Calculated properties

1. BaRhAs2 (space group No. 166): HSE06 theoretical Eg 0.0 eV
2. MnIr2 (space group No. 65): r²SCAN lowest optical phonon frequency at Γ (imaginary shown as negative) 97.73 1/cm
3. MnP-type NiGe, -2% strain applied along the [001] axis: HSE06 atomic volume 13 Å³ per atom [lab value: unstrained NiGe (Pnma): volume = 13.40 Å³/atom (diffraction)]
4. Ti2AgCu (space group No. 99): r²SCAN lattice constant a 3.175 Å, c 6.140 Å, ρ_calc 7.169 g/cm3, average nearest-neighbor distance 2.680 Å, average distance d_avg from Ti to the 14 nearest atoms 2.915 Å
5. Pt4NiPd3Si4 (space group No. 121): GGA-PBEsol isotropic aggregate VP 4.809 km s⁻¹, speed of sound (shear waves, polycrystal) 2.115 km s⁻¹, Debye temperature from elastic wave velocities 295.6 K
6. ZnSiO3 (space group No. 161): r²SCAN static dielectric constant 24
7. Ti2CSi (space group P63/mmc), +0.5% biaxial strain in the (0001) plane: GGA-PBEsol (remark: doubtful) electronic density of states near the Fermi level (within about 0.2 eV) 0.374 states/eV per atom
8. Pt3STeSe4 (space group P1): r²SCAN+D3(BJ) ΔHf -0.4 eV per atom
9. Ag2HgSiSe4 (space group No. 121): PET-MAD-S 1.6 (machine-learned potential) lowest optical phonon frequency at Γ (imaginary shown as negative) 17.91 1/cm
10. HfZrN2O (space group I4mm), at 3 GPa: PET-OMat-S+D3(BJ) (machine-learned potential) atomic volume 17 Å³ per atom
11. KRhS2 (space group No. 166): BLYP average electron effective mass 0.41 m0
12. In2Ga2PAs3 (space group No. 156), +3.6% strain applied along the [0001] axis: PET-OMAD-S (machine-learned potential) (remark: without LO-TO splitting) highest phonon wavenumber at q = 0 (without LO–TO splitting) 297 1/cm
13. Ta5TiCN5 (space group P3m1): r²SCAN ρab (phonon-limited, 300 K) 23.27 μΩ·cm, ρph(300 K) along c 212.9 μΩ·cm, electron-phonon coupling constant λ 0.469, electron mean free path (EMFP) at 300 K 6.304 nm
14. zincblende AlSb, +0.75% [110]/[001] shear strain: optB88-vdW energy relative to the unstrained structure 0.201 meV/atom, τ_shear 0.285 GPa
15. W8NbMo (space group P-1), -4.5% biaxial strain in the (001) plane, other dimensions held: r²SCAN (remark: doubtful) electronic density of states near the Fermi level (within about 0.2 eV) 0.409 states/eV per atom
16. VTa2Nb2 (space group No. 2): HISS theoretical Eg 0.0 eV
17. In4NP2As (space group No. 6): TPSS (remark: doubtful: it includes the strain energy of another functional's geometry) ΔHf 0.0 eV per atom
18. Ni3InSn2 (space group No. 191): PET-OMat-S (machine-learned potential) ΔHf -0.3 eV per atom
19. In2B4As3Sb3 (space group P3m1): PET-MAD-S 1.6 (machine-learned potential) lowest optical phonon frequency at Γ (imaginary shown as negative) 28.41 1/cm
20. rhombohedral BaTiO3 (space group No. 160), (11-20)-plane biaxial strain: -0.8%: BEEF-vdW energy relative to the unstrained structure 1.400 meV/atom, ⟨σ∥⟩ (tension positive) -1.759 GPa
21. YSc2GaN4 (space group Cmmm): PET-OMat-S (machine-learned potential) (remark: without LO-TO splitting) highest phonon wavenumber at q = 0 (without LO–TO splitting) 602 1/cm
22. TaW2C2 (space group No. 12): HISS electronic density of states near the Fermi level (within about 0.4 eV) 0.290 states/eV per atom
23. Mg5SSe4 (space group R3m): r²SCAN+D3(BJ)-ATM+SOC atomic volume 25 Å³ per atom
24. RbTlGe2Cl6 (space group No. 146): GGA-PBEsol static dielectric constant 17
25. wurtsalt ZnZrN2 (space group P3m1): HSE06 theoretical smallest direct gap 3.853 eV
26. In4P3Sb (space group P-43m): HSE06 theoretical Eg 0.7 eV
27. AgCdIrH6 (space group No. 216): PET-MAD-S 1.6 (machine-learned potential) incompressibility 82 GPa
28. Sc6BiSb3Te2 (space group No. 5): PET-OMat-S (machine-learned potential) atomic volume 26 Å³ per atom
29. K2BaS2 (space group I4/mmm): WC (remark: without LO-TO splitting) highest phonon wavenumber at q = 0 (without LO–TO splitting) 242 1/cm
30. Hg3Zn3Se4Te2 (space group No. 8), under 1 GPa: PET-OMat-S+D3(BJ) (machine-learned potential) lowest optical phonon frequency at Γ (imaginary shown as negative) 13.33 1/cm
31. Hf2SnN (space group No. 166), in the Ti2SnN lattice: HSE06 theoretical Eg 0.0 eV
32. In4LaY (space group No. 216): WC electronic density of states near the Fermi level (within about 0.2 eV) 0.568 states/eV per atom